compound  symmetry  case  experimental value  functional  remark  result
YLuCl2Br4  C2  +1.5% biaxial strain in the (001) plane  -  HSE06+D3  -  calculated lowest direct bandgap 5.518 eV; ΔE vs. the undeformed cell 1.991 meV/atom; avg. in-plane stress (+ = tension) 0.570 GPa
cadmium telluride (CdTe)  P6<sub>4</sub>22  -  CdTe (phase not stated): bulk modulus 42.4 GPa (298 K, adiabatic, from measured elastic constants)  vdW-DF2  -  K<sub>0</sub> 32 GPa
Rb2SnH5F  I4mm  +2.25% uniaxial strain along [100]  -  TASK  -  calculated energy band gap 3.83 eV
Sn<sub>4</sub>Ge<sub>5</sub>Si<sub>5</sub>  R3m  +2% biaxial strain in the (0001) plane, other dimensions held  -  vdW-DF2  -  calculated energy band gap 0.00 eV
MnAu3  I4/mmm  -  -  hybrid DFT (HSE06)  not the ground state  electronic DOS in a window of about ±0.2 eV centered on the Fermi energy 0.240 states/eV per atom; spin polarisation in the vicinity of the Fermi level -5.29 %; maximum atom-resolved spin moment 4.551 Bohr magnetons
hafnium titanate (HfTiO<sub>4</sub>)  P4/nmm  on the lattice of HfZrO4  -  LAK  -  m<sub>e</sub>* 1.75 mₑ
GaAl<sub>5</sub>P<sub>6</sub>  P31m  +1% uniaxial strain along [11-20], other dimensions held  -  DFT (PBEsol)  -  average distance from each atom to its closest neighbor 2.371 Å; d<sub>min</sub>(Ga–first shell) 2.367 Å; first-shell Ga bond distance (max.) 2.372 Å
BeNi<sub>2</sub>Si  P4/mmm  -  -  HSE12s  -  electronic DOS in a window of about ±0.2 eV centered on the Fermi energy 0.284 states/eV per atom; mean Fermi velocity ⟨v<sub>F</sub>⟩ 9.130 10⁵ m/s; G<sub>VRH</sub> 73.14 GPa; Hill Young's modulus E<sub>H</sub> 195.8 GPa; elastic stiffness c11 238.3 GPa; elastic stiffness c12 189.5 GPa
BaSr<sub>3</sub>O<sub>8</sub>  Pmm2  +3.38% shear strain between [001] and [100]  -  GW (G0W0 from PBEsol)  -  strong-absorption onset (α = 10 μm⁻¹) 6.728 eV; reflectance at 589 nm 5.598 %; refractive index n (λ = 589 nm) 1.620; optical extinction coefficient at a wavelength of 589 nm 0.000; refractive index n (λ = 193 nm) 1.796; optical extinction coefficient at a wavelength of 193 nm 0.121
Zr<sub>3</sub>AlC  Pm-3m  -  -  PET-OMat-S (machine-learned potential)  -  atomic volume 18.5 Å³ per atom
MgDy2S3  P-3m1  -  -  PET-OMat-S (machine-learned potential)  -  elastic stiffness c44 58.42 GPa; ν (Hill average) 0.287; polycrystalline longitudinal elastic wave velocity v<sub>l</sub> 4.760 km s⁻¹; S-wave velocity of the polycrystalline material 2.602 km s⁻¹; θ<sub>D</sub>^el 317.5 K
TaIrP  Pnma  -  -  DFT (PBEsol)  -  atomic volume 14.2 Å³ per atom
ZrNb<sub>3</sub>Se<sub>8</sub>  R-3m  -  -  hybrid DFT (HSE06)  doubtful: it includes the strain energy of another functional's geometry  formation enthalpy -1.06 eV/atom
Ga3Al3P4N2  P3m1  -1.2% biaxial strain in the (11-20) plane  -  r2SCAN+D4  -  ΔE vs. the undeformed cell 3.683 meV/atom; avg. in-plane stress (+ = tension) -2.984 GPa
V<sub>3</sub>C  Pnma  -  -  PET-OMat-S (machine-learned potential)  without LO-TO splitting  highest phonon wavenumber at q = 0 (without LO–TO splitting) 592 cm^-1
Mn<sub>2</sub>Co<sub>4</sub>AlGe  P4/mmm  +3% uniaxial strain along [001]  -  DFT (PBEsol)  -  net spin moment 1.13 μB per atom
Yb<sub>4</sub>Sb<sub>2</sub>O  I4/mmm  on the lattice of Eu4Sb2O  -  hybrid DFT (HSE06)  4f levels left out  calculated lowest direct bandgap 1.608 eV
B<sub>6</sub>N<sub>5</sub>Sb  Cm  -  -  DFT (r2SCAN)  doubtful: it includes the strain energy of another functional's geometry  formation enthalpy -0.53 eV/atom
Na<sub>2</sub>ZrSeO<sub>6</sub>  R-3  -  -  GLLB-SC  -  calculated lowest direct bandgap 4.124 eV
BaAgPb<sub>6</sub>  P4/mmm  on the lattice of BaAgIn6  -  DFT (r2SCAN)  -  average distance from each atom to its closest neighbor 2.989 Å; average distance from the Pb site to its 5 nearest neighbors 2.942 Å
WPd<sub>4</sub>  I4/m  -  -  EAM (force field)  -  K<sub>0</sub> 159 GPa
carbon dioxide (CO<sub>2</sub>)  P4<sub>2</sub>/mnm  at 2 GPa  CO2 (Pa-3) at ambient pressure: volume 14.82 Å³/atom (150 K, diffraction)  PET-MAD-S 1.6+D3(BJ) (machine-learned potential)  -  atomic volume 12.3 Å³ per atom
Ti<sub>3</sub>S<sub>4</sub>Te<sub>2</sub>  P-3m1  -2.25% biaxial strain in the (0001) plane  -  PBEsol+DMFT  -  largest lasting magnetic moment of any d shell in the paramagnetic regime 0.108 Bohr magnetons; maximum equal-time d-shell moment 1.531 Bohr magnetons; quasiparticle mass enhancement factor m*/m<sub>b</sub> 1.088
Fe7Ni2  P-3m1  +2.4% biaxial strain in the (0001) plane  -  hybrid DFT (HSE06)  -  calculated energy band gap 0.00 eV